{"compound": "Sn2GeSSe5", "space_group": "No. 8", "system": "sheet, 3 layers", "method": "HSE06@PBE", "calculated E_g [eV]": 1.04}
{"compound": "TaVO5", "space_group": "No. 11", "system": "(010) facet, 9.3 Å film", "method": "HSE", "calculated E_g [eV]": 2.62}
{"compound": "rubidium auride", "space_group": "No. 221", "system": "(110) facet, 8.9 Å film", "method": "HSE06@PBE", "calculated E_g [eV]": 1.22}
{"compound": "α-SnSe", "space_group": "Pnma", "system": "sheet, 4 layers", "method": "HSE06@PBE", "calculated E_g [eV]": 1.13, "measured": "SnSe (alpha phase, Pnma): band gap 1.4 eV (few layers, film, 6 layers, 4.2 K, scanning tunneling spectroscopy)"}
{"compound": "Bi2SeS2", "space_group": "No. 6", "method": "PBE+D3(BJ)", "calculated E_g [eV]": 0.49}
{"compound": "Li2GaAlO4", "space_group": "No. 12", "system": "(010) facet, 4.3 Å film", "method": "GGA-PBE", "calculated E_g [eV]": 1.92}
{"compound": "NbWMoS6", "space_group": "Cm", "system": "sheet, 1 layer", "method": "vdW-DF-C09", "calculated E_g [eV]": 0.00}
{"compound": "WMoS2Se2", "space_group": "Pm", "system": "sheet, 1 layer", "method": "rev-vdW-DF2", "calculated E_g [eV]": 1.63, "measured": "WMoS2Se2 (alloy, P63/mmc): optical gap 1.74 eV (nanostructure, UV-Vis absorbance)"}
{"compound": "MoWSe3Te", "system": "sheet", "method": "GGA-PBEsol", "calculated E_g [eV]": 1.44}
{"compound": "ScInO3", "space_group": "No. 155", "method": "HSE", "calculated E_g [eV]": 4.52}
{"compound": "Ru3HgC", "space_group": "No. 166", "method": "GGA-PBEsol", "calculated E_g [eV]": 0.00}
{"compound": "NaSrPbLaTi4O12", "space_group": "No. 111", "method": "r2SCAN+rVV10", "calculated E_g [eV]": 2.00}
{"compound": "lead selenite", "space_group": "No. 11", "system": "(001) facet, 19.2 Å film", "method": "GGA-PBE", "calculated E_g [eV]": 3.08, "measured": "bulk PbSeO3 (P21/m): band gap 3.17 eV"}
{"compound": "BiSc3Se2Te3S", "system": "sheet", "method": "PBEsol0", "calculated E_g [eV]": 2.19}
{"compound": "ordered Sn0.5Ge0.5", "space_group": "No. 186", "system": "(11-20) facet, 6.5 Å film, hydrogen-capped", "method": "PBE+D3(BJ)", "calculated E_g [eV]": 1.75}
{"compound": "hexagonal WO3", "space_group": "P6/mmm", "system": "(11-20) surface, 12.3 Å film", "method": "HSEsol", "calculated E_g [eV]": 1.30, "measured": "WO3 (hexagonal, P6/mmm): optical gap 3.17 eV (nanostructure, hydrothermal nanosheet film grown with 20% ethanol, UV-Vis Tauc plot)"}
{"compound": "germanium", "system": "(111) facet, 16.6 Å film, hydrogen-capped", "method": "GGA-PBE", "calculated E_g [eV]": 0.17}
{"compound": "Y3ICl2", "system": "sheet", "method": "r²SCAN", "calculated E_g [eV]": 0.00}
{"compound": "LaAgZnAs2", "space_group": "P3m1", "system": "(11-20) surface, 6.4 Å film", "method": "HSE06@PBE", "calculated E_g [eV]": 0.97}
{"compound": "zinc-blende Si0.5Ge0.5", "system": "(110) facet, 7.9 Å film, hydrogen-capped", "method": "BLYP", "calculated E_g [eV]": 1.37, "measured": "Si0.5Ge0.5 (alloy, amorphous): optical gap 1.43 eV (film, hydrogenated a-Si,Ge:H, about 50 at.% Ge, magnetron sputtered, Tauc plot)"}
{"compound": "cubic zirconium oxysulfide", "method": "HSE06@PBE", "calculated E_g [eV]": 3.77}
{"compound": "hafnium silicate", "space_group": "No. 31", "system": "(100) facet, 7.5 Å film", "method": "revPBE", "calculated E_g [eV]": 3.50, "measured": "bulk HfSiO4 (amorphous): band gap 6.0 eV"}
{"compound": "ordered Mg0.5Zn0.5Te", "space_group": "No. 160", "system": "(11-20) facet, 6.6 Å film", "method": "PW91", "calculated E_g [eV]": 1.87}
{"compound": "Au6Cu", "space_group": "R-3m", "method": "r²SCAN", "calculated E_g [eV]": 0.00}